First-principles data

DFT-r2SCAN predicts that Zn2Mg3O5 [I4/mmm, no. 139] has a cell length a of 2.991 Å, a cell length c of 21.17 Å, a ρ of 4.975 g/cc and a mean nearest-neighbor separation of 2.098 Å.
DFT-HSE06 gives Hg2Mg3Te5 [R3m, no. 160] (pressurized to 1 GPa) a cell length a of 4.574 Å, a cell length c of 55.56 Å, a ρ of 5.505 g/cc, a mean nearest-neighbor separation of 2.785 Å, a distance from mercury to the closest atom in its first coordination shell of 2.811 Å and a maximum distance from Hg to its first-shell neighbors of 2.823 Å.
DFT-r2SCAN gives Ni2PdCo [R3m, no. 160] ((0001)-plane biaxial strain: +1.2%) a cell length a of 2.609 Å, a cell length c of 24.50 Å, a ρ of 9.754 g/cc, a mean nearest-neighbor separation of 2.476 Å, a distance from cobalt to the closest atom in its first coordination shell of 2.431 Å and a maximum distance from Co to its first-shell neighbors of 2.609 Å.
HSE06+D3 gives BSeCl [Amm2, no. 38] (-1% axial strain in the [010] direction) a cell length a of 3.203 Å, a b lattice parameter of 7.490 Å, a cell length c of 6.516 Å, a ρ of 2.661 g/cc, a mean nearest-neighbor separation of 1.799 Å and a distance from selenium to the closest atom in its first coordination shell of 1.960 Å.
DFT-r2SCAN gives InAlP2 [P-4m2] a cell length a of 4.014 Å, a cell length c of 5.689 Å, a ρ of 3.692 g/cc, a mean nearest-neighbor separation of 2.425 Å, a distance from indium to the closest atom in its first coordination shell of 2.536 Å and a maximum distance from In to its first-shell neighbors of 2.536 Å.
DFT-r2SCAN predicts that ZnNi2Ge [Fm-3m, no. 225] has a cell length a of 5.736 Å, a ρ of 8.988 g/cc and a mean nearest-neighbor separation of 2.484 Å.
DFT-r2SCAN gives Si5C2Ge3 [R3m, no. 160] (pressurized to 2 GPa) a cell length a of 3.552 Å, a cell length c of 44.63 Å, a ρ of 3.907 g/cc, a mean nearest-neighbor separation of 2.093 Å, a distance from germanium to the closest atom in its first coordination shell of 2.271 Å and a maximum distance from Ge to its first-shell neighbors of 2.360 Å.
When InPd3 (I4/mmm) is measured, a = 4.1, c = 7.476 Å. DFT-r2SCAN predicts that TiAl3-type InPd3 has a cell length a of 4.124 Å, a cell length c of 7.521 Å, a ρ of 11.27 g/cc, a mean nearest-neighbor separation of 2.790 Å, a distance from palladium to the closest atom in its first coordination shell of 2.790 Å and a maximum distance from Pd to its first-shell neighbors of 2.916 Å.